Simulation summary

compound, space group, case, functional, remark, calculated band gap [eV], experiment
Ga1 Sb1 Sn2 (110) surface, "I-42d, #122", 9.0 Å thick, PBEsol, -, 0.00, -
Cl1 F6 K1, "R-3, #148", -, SCAN, -, 3.53, -
Cl1 K1 O1 Rb2 (110) surface, "Cmcm, #63", 7.9 Å thick, HSE12s, -, 1.69, -
ZrV2Te6, C2/m, "sheet, 1 layer", PBEsol+DMFT, -, 0.00, -
FeCo5, Cmmm, "(010) surface, 15.8 Å film", HSE06, -, 0.00, -
Cr1 W1, "P4/nmm, #129", -, HSE06, -, 0.00, -
Fe2 P1, "Pnma, #62", -, PBEsol, -, 0.00, "Fe2 P1 (P-62m): band gap = 0 eV (metallic, no gap)"
Ga6Al2P4Sb3As, Cm, -, HSE06, -, 0.92, -
S4 Se2 Sn2 Ti1, "C2/m, #12", -, rVV10, -, 0.00, -
Cd2 Cs1 Na1 Sb2, "C2/m, #12", -, HSE06, -, 0.30, -
Rh1 Sr1 Zn1, "P4/nmm, #129", -, HSE06, -, 0.00, -
As2 Cu2 Hf1, "P-3m1, #164", -, HSE06, -, 0.00, -
B2 Co1 Cr2, "P4/mbm, #127", -, HSE06, -, 0.00, -
Ni4 Sb2 Y1, "P4_2/mnm, #136", -, HSE06, -, 0.00, -
V4N2PAs, P-6m2, "(11-20) surface, 7.5 Å film", HSEsol, -, 0.00, -
F1 Tl1, "Pbcm, #57", "isolated sheet, 2-layer", HSE06@PBE, -, 4.05, -
C1 Co2, "Pnnm, #58", -, BEEF-vdW, -, 0.00, -
Bi2 Sn1 Zn1 (110) surface, "I-42d, #122", 4.6 Å thick, r2SCAN+SOC, -, 0.29, -
Pb3 Se5 Sn2, -, "(010) slab, t_film ≈ 9 Å, surface ∥ parent {100}_cubic, outermost Sn → Ge", HSE12+SOC, -, 0.47, -
Mg2 O7 Ta2, "P-1, #2", -, r²SCAN, -, 4.41, -
Au2 Sn1 (101) surface, "I4/mmm, #139", 17.0 Å thick, SOGGA, -, 0.00, -
Co2 Ni2 Ti3 Zn1, "Cm, #8", -, r²SCAN, -, 0.00, -
Ca4 Ge3 Nb4 Sn1, "Amm2, #38", -, HISS, -, 0.00, -
YCuOSe, P4/nmm, -, HSE06, -, 2.39, "optical gap = 2.58 eV (polycrystal, bulk sample)"
In2TeSe, P-3m1, "sheet, 2 layers", evGW0@r2SCAN, -, 2.09, -
Hf2 Pt1 Si2 (100) surface, "P4/mbm, #127", 12.6 Å thick, PBEsol, -, 0.00, -
O8 Pb2 Te1 U1 (001) surface, "P2_1/c, #14", 4.0 Å thick, HSE06, -, 3.78, -
Ag1 F6 K1 (11-20) surface, "R-3m, #166", 3.8 Å thick, HSE06, -, 3.82, -
Al6 Ni1 Rh3, "P3m1, #156", -, r²SCAN, -, 0.00, -
VSiO3, -, "(001) film, about 10 Å thick (on the ordered crystal's own axes), with Se for the outermost O", HSE06, doubtful, 0.85, -
Ge1 Pd1 Ru1 Si1 (100) surface, "Pmn2_1, #31", 9.4 Å thick, HSE06, -, 0.00, -
Cu2 Te3 Zr1, "C2/m, #12", -, HSE12s, -, 0.40, -